First-principles data

ordered Ga$_{0.5}$In$_{0.5}$N in P3m1, no. 156, silicon at the indium position (Si$_{\mathrm{In}}$), 1 in 9; LDA; cell parameter a: 3.294 angstrom; cell parameter along the c axis: 5.402 angstrom; avg. dopant–NN distance (4 neighbors): 1.773 angstrom; relative change in volume per atom: -2.359 %
Te in Pm-3m, no. 221; PBE; cell parameter a: 3.201 angstrom; theoretical density: 6.460 g/cm³; average nearest-neighbour interatomic distance: 3.201 angstrom; average bond length from Te to its 6 closest atoms: 3.201 angstrom; vs measured: Te (rhombic): density 6.24 g/cm³ (293 K)
Se2 Ta1 Te2 W1 in P3m1, no. 156, nitrogen at the selenium position (N$_{\mathrm{Se}}$) (next to 3 W), under +2% of biaxial strain in the (0001) plane, 12.5% N; rev-vdW-DF2; cell parameter a: 3.557 angstrom; cell parameter along the c axis: 13.37 angstrom; avg. dopant–NN distance (3 neighbors): 2.015 angstrom; relative change in volume per atom: -0.425 %
RuIr2NiAl4 in R-3m; PBEsol; cell parameter a: 4.189 angstrom; cell parameter along the c axis: 20.45 angstrom; theoretical density: 10.45 g/cm³; average nearest-neighbour interatomic distance: 2.534 angstrom; separation of the closest pair of atoms: 2.519 angstrom
Mo1 S1 Se1 in P-6m2, no. 187, arsenic at the selenium position (As$_{\mathrm{Se}}$) (site 2 of 2), 1 in 12; r²SCAN+D3(BJ); cell parameter a: 3.234 angstrom; cell parameter along the c axis: 25.20 angstrom; avg. dopant–NN distance (3 neighbors): 2.521 angstrom; relative change in volume per atom: -0.475 %
Co2 Ni1 S4 in I4$_1$/amd, no. 141; PBEsol; cell parameter a: 6.500 angstrom; cell parameter along the c axis: 9.209 angstrom
Bi2Sb4Se2Te7 in C2/m; PBE+D3(BJ); cell parameter a: 22.13 angstrom; unit cell dimension b: 4.251 angstrom; cell parameter along the c axis: 10.20 angstrom; theoretical density: 6.983 g/cm³; average nearest-neighbour interatomic distance: 3.009 angstrom; interaxial angle β in the conventional cell: 104.1 °
Ca1 Cd2 P2 in P-3m1, no. 164, zinc at the cadmium position (Zn$_{\mathrm{Cd}}$), 1 in 12; PBEsol; cell parameter a: 4.230 angstrom; cell parameter along the c axis: 6.916 angstrom; avg. dopant–NN distance (7 neighbors): 2.766 angstrom; relative change in volume per atom: -1.166 %
Al1 As2 Ga2 N1 in Pm, no. 6, cadmium at the aluminum position (Cd$_{\mathrm{Al}}$) (next to 4 As), 1 in 4; PBE; cell parameter a: 6.572 angstrom; unit cell dimension b: 3.731 angstrom; cell parameter along the c axis: 9.320 angstrom; avg. dopant–NN distance (4 neighbors): 2.527 angstrom; relative change in volume per atom: 1.300 %
rutile TiO2 in P42/mnm, N substituting for O, 1 in 16; PBEsol; cell parameter a: 4.602 angstrom; cell parameter along the c axis: 2.950 angstrom; avg. dopant–NN distance (3 neighbors): 1.989 angstrom; relative change in volume per atom: 0.680 %
Au1 Sn4 in C2/c, no. 15, antimony at the tin position (Sb$_{\mathrm{Sn}}$), 1 in 24; PBEsol; cell parameter a: 6.534 angstrom; unit cell dimension b: 11.82 angstrom; cell parameter along the c axis: 6.457 angstrom; avg. dopant–NN distance (4 neighbors): 2.970 angstrom; relative change in volume per atom: -0.046 %
Pd2Si in P-62m; PBEsol; cell parameter a: 6.480 angstrom; cell parameter along the c axis: 3.432 angstrom; theoretical density: 9.616 g/cm³; average nearest-neighbour interatomic distance: 2.459 angstrom; average bond length from Si to its 9 closest atoms: 2.528 angstrom; vs measured: a = 6.5 Å (Fe2P type), density 9.59 g/cm³
In7GaSe8 in Pm; PBE+D3(BJ); cell parameter a: 6.930 angstrom; unit cell dimension b: 3.996 angstrom; cell parameter along the c axis: 16.68 angstrom; interaxial angle β in the conventional cell: 90.16 °
GaB3N2P2 in Cm, S substituting for P (3-fold site), 1 in 8; PBE+D3(BJ); cell parameter a: 11.39 angstrom; unit cell dimension b: 3.056 angstrom; cell parameter along the c axis: 5.290 angstrom; avg. dopant–NN distance (3 neighbors): 1.902 angstrom; relative change in volume per atom: 0.073 %
rutile-type CoF$_2$, iron at the cobalt position (Fe$_{\mathrm{Co}}$), under -1.6% of biaxial strain in the (001) plane, 1 in 8; PBEsol; cell parameter a: 4.542 angstrom; cell parameter along the c axis: 3.250 angstrom; avg. dopant–NN distance (6 neighbors): 2.015 angstrom; relative change in volume per atom: 0.412 %
Ga1 N3 Sc2 in P-3m1, no. 164, under -0.5% of biaxial strain in the (0001) plane ({111} on the underlying cubic axes); PBEsol; cell parameter a: 3.108 angstrom; cell parameter along the c axis: 7.525 angstrom
CuHFCl in R3m, Zn substituting for Cu, under -1% of biaxial strain in the (0001) plane (on the ordered crystal's own axes), 1 in 8; PBE+D3(BJ); cell parameter a: 3.815 angstrom; cell parameter along the c axis: 16.52 angstrom; avg. dopant–NN distance (3 neighbors): 2.572 angstrom; relative change in volume per atom: 1.194 %
Ge1 Se2 in P-3m1, no. 164, phosphorus at the selenium position (P$_{\mathrm{Se}}$), 5.56% P; rev-vdW-DF2; cell parameter a: 3.659 angstrom; cell parameter along the c axis: 5.709 angstrom; avg. dopant–NN distance (3 neighbors): 2.456 angstrom; relative change in volume per atom: -3.813 %
Cu1 La1 O1 S1 in P4/nmm, no. 129, arsenic at the sulfur position (As$_{\mathrm{S}}$), 25% As; PBE; cell parameter a: 4.015 angstrom; cell parameter along the c axis: 8.673 angstrom; avg. dopant–NN distance (4 neighbors): 2.450 angstrom; relative change in volume per atom: 2.347 %
cubic AlP, arsenic at the phosphorus position (As$_{\mathrm{P}}$), 1 in 16; PBE; cell parameter a: 5.519 angstrom; avg. dopant–NN distance (4 neighbors): 2.455 angstrom; relative change in volume per atom: 0.743 %
chalcopyrite BeSiAs$_2$ in I-42d, no. 122, selenium at the arsenic position (Se$_{\mathrm{As}}$), 1 in 16; r²SCAN; cell parameter a: 5.355 angstrom; cell parameter along the c axis: 10.59 angstrom; avg. dopant–NN distance (4 neighbors): 2.385 angstrom; relative change in volume per atom: -0.011 %
α-ZrNI in Pmmn; r²SCAN+D3(BJ); cell parameter a: 3.744 angstrom; unit cell dimension b: 4.102 angstrom; cell parameter along the c axis: 9.486 angstrom; theoretical density: 5.291 g/cm³; average nearest-neighbour interatomic distance: 2.418 angstrom; average interlayer spacing: 9.486 angstrom; vs measured: a = 4.114, b = 3.724, c = 9.431 Å (on the paper's own axes), density 5.31 g/cm³ (FeOCl type, X-ray density, X-ray powder diffraction)
Zr3W2Si3 in P63/mcm; PBEsol; cell parameter a: 7.666 angstrom; cell parameter along the c axis: 5.230 angstrom
Bi1 Sb1 Sn1 Te4 in R3m, no. 160; rev-vdW-DF2; cell parameter a: 4.404 angstrom; cell parameter along the c axis: 41.73 angstrom